DFT results

## Ba4MgSe5 (R-3m)
LDA results
atomic volume: 31 Å3/atom

## SnSi4Ge2C (#8)
HISS results
atomic volume: 19 Å3/atom

## Ag2Ga2TeS3 (C2)
PET-OMAD-S+D3(BJ) (machine-learned potential) results
atomic volume: 22 Å3/atom

## NiGe (#129), -1.5% biaxial strain in the (110) plane
PBEsol results
atomic volume: 13 Å3/atom
measured: unstrained NiGe (Pnma): volume 13.40 Å³/atom (diffraction)

## Cd3Zn4Se7 (#160), +1% biaxial strain in the (0001) plane
Stillinger-Weber (force field) results
atomic volume: 25 Å3/atom

## Cu2GaBTeSe3 (#1)
PBEsol results
atomic volume: 20 Å3/atom

## LuNbN2 (P63/mmc)
TM results
atomic volume: 12 Å3/atom

## GeSi7 (#8)
PET-OMat-S (machine-learned potential) results
atomic volume: 21 Å3/atom

## Ba2AuCu (#160), -2.4% uniaxial strain along [1-100]
HSEsol results
atomic volume: 37 Å3/atom

## Pb3CdS2Se2 (#160), -1.5% uniaxial strain along [11-20]
HSE06 results
atomic volume: 26 Å3/atom

## Hg2I4BrCl (#1)
rVV10 results
atomic volume: 37 Å3/atom

## BaPdZn2 (#166), +1.2% biaxial strain in the (0001) plane
HSE12s+SOC results
atomic volume: 25 Å3/atom

## Pb2SnS3 (#44)
r²SCAN results
atomic volume: 26 Å3/atom

## BaCN2 (#166), +0.5% biaxial strain in the (0001) plane
r²SCAN results
atomic volume: 21 Å3/atom

## ZrTiN2 (#12)
r²SCAN results
atomic volume: 11 Å3/atom

## CaYRh4 (#216)
r²SCAN results
atomic volume: 18 Å3/atom

## CsKScInCl6 (#146)
PET-MAD-S 1.6 (machine-learned potential) results
atomic volume: 32 Å3/atom

## Ca2CdI5Br (#8)
HSE06+D3(BJ) results
atomic volume: 36 Å3/atom

## ZrSc2Pt3Pd3In3 (#44)
HSE06 results
atomic volume: 18 Å3/atom

## Zr4RuCu (#65), +0.5% biaxial strain in the (100) plane
HSE06 results
atomic volume: 19 Å3/atom

## Hf2TaN3 (Immm)
PET-MAD-S 1.6 (machine-learned potential) results
atomic volume: 11 Å3/atom

## α-AgAlO2, -1% biaxial strain in the (0001) plane
PET-OMat-S+D3(BJ) (machine-learned potential) results
atomic volume: 11 Å3/atom
measured: unstrained AgAlO2 (P63/mmc): volume 11.09 Å³/atom (diffraction)

## InSe (C2/m), -1.5% biaxial strain in the (100) plane
r2SCAN+rVV10 results
remark: doubtful: it relaxed to a cell whose proportions differ from the given one's by over 8%
atomic volume: 26 Å3/atom

## YHBrI (#186), at 1 GPa
MACE-MPA-0+D3(BJ) (machine-learned potential) results
atomic volume: 23 Å3/atom

## RbCdTlCl6 (#149)
r²SCAN results
atomic volume: 32 Å3/atom

## BaRhPO6 (P312)
HSE06 results
atomic volume: 13 Å3/atom

## IrRhZnAl (#216)
r²SCAN results
atomic volume: 13 Å3/atom

## CuRh3Al4 (#229)
HISS results
atomic volume: 13 Å3/atom

## Rb2CrBr4 (I4/mmm)
MACE-MPA-0 (machine-learned potential) results
atomic volume: 35 Å3/atom

## cubic spinel ZnGa2O4, at 1.5 GPa
GFN1-xTB (tight binding) results
atomic volume: 11 Å3/atom

## Hg2GeSiAs4 (#82), -2% uniaxial strain along [001]
HSE06 results
remark: doubtful: the run may have ended in a false, metastable or unconverged electronic or spin state
atomic volume: 25 Å3/atom

## rhombohedral double perovskite Ba2BiTaO6, at 5 GPa
PBEsol results
atomic volume: 15 Å3/atom